First-principles data

ordered Sn0.1Si0.9 (P-1, triclinic); r2SCAN+rVV10; volume: 21.2 Å³/atom
BaGeN8Si5 (Cm, monoclinic); DFT-HSE06; formation energy: -1.09 eV/atom
N17Sc18Sn4(0001) surface (R-3m, rhombohedral); r2SCAN+rVV10; work function: 3.79 eV
Ca3HfO9Si2 (P21/c, monoclinic); DFT-HSE06; calculated band gap: 6.44 eV
AlRb6Sb3 (P21/m, monoclinic); r2SCAN+rVV10; formation energy: -0.57 eV/atom
GdO28ScSi8Y6 (P1, triclinic); DFT-HSE06; calculated least direct gap: 6.78 eV
ThMn7Pt24 (P4/mmm); DFT-r2SCAN (remark: the magnetic order is undecided); magnetic moment: 0.12 μB/atom
BaC6O6Zr9 (C2/m, monoclinic); DFT-r2SCAN; density: 5.66 g/cm³; energy above competing phases: 69 meV/atom; cohesive energy: 7.37 eV/atom; states at Fermi level: 0.12 per eV per atom
HfIn2Pt5 (I4/mmm, tetragonal); DFT-r2SCAN; magnetic moment: 0.00 μB/atom
Ga2MgTe4 (Pc, monoclinic); r2SCAN+rVV10; density: 5.01 g/cm³; energy above competing phases: 5 meV/atom; cohesive energy: 3.12 eV/atom
B6Ni20Sn3 (Fm-3m, cubic); DFT-r2SCAN; volume: 10.2 Å³/atom [expt.: volume 10.26 Å³/atom (diffraction)]
B13N11 (C2/m, monoclinic); DFT-r2SCAN; magnetic moment: 0.00 μB/atom
AgAl4Cu3O8 (R-3m, rhombohedral), nitrogen substitutional on oxygen (N_O); the study of a defect (r2SCAN, against HSE06's band edges, with one trapped carrier's self-interaction removed); defect's formation energy in mid-gap, under the growth that favours it: 3.85 eV
AtCuMn14S14 (I-4, tetragonal); DFT-HSE06; formation energy: -1.11 eV/atom
AlLuO3 (P63/mmc, hexagonal); TASK; calculated band gap: 5.66 eV
H4Mg3O9Si2 (P31m, trigonal); a hybrid's calculation of manganese's light (HSE06 ΔSCF on r2SCAN+U's structure, scaled to measurement); energy of Mn²⁺'s emission: 1.54 eV
CdI4Pb(123) surface (I41/a, tetragonal); r2SCAN+rVV10; surface energy: 0.23 J/m2
NbCu2Au15In2 (C2/m); DFT-HSE06; largest atomic moment: 0.24 μB; magnetisation: 0.01 T
CaCdO2 (P4/mmm, tetragonal); the study of doping limits (r2SCAN, against HSE06's band edges); p-type doping limit above the valence-band top: 0.12 eV; n-type doping limit below the conduction-band bottom: -1.10 eV
B2S4W(10-12) surface (P-6, hexagonal); r2SCAN+rVV10 (remark: may be polar); surface energy: 1.19 J/m2
MnFe5Co6 (Immm); DFT-r2SCAN; magnetic moment: 2.39 μB/atom
BrC4NSc4Ti2 (P-3m1, trigonal); DFT-r2SCAN; magnetic moment: 0.00 μB/atom
K2Ti4O9 (P-3c1); DFT-r2SCAN; calculated least direct gap: 3.51 eV [expt.: K2Ti4O9 (C2/m): band gap 3.54 eV (optical absorption edge)]
Y6Mg3O2N2H2Se6 (P-1), (1-22) surface; DFT-r2SCAN; ionization potential: 5.10 eV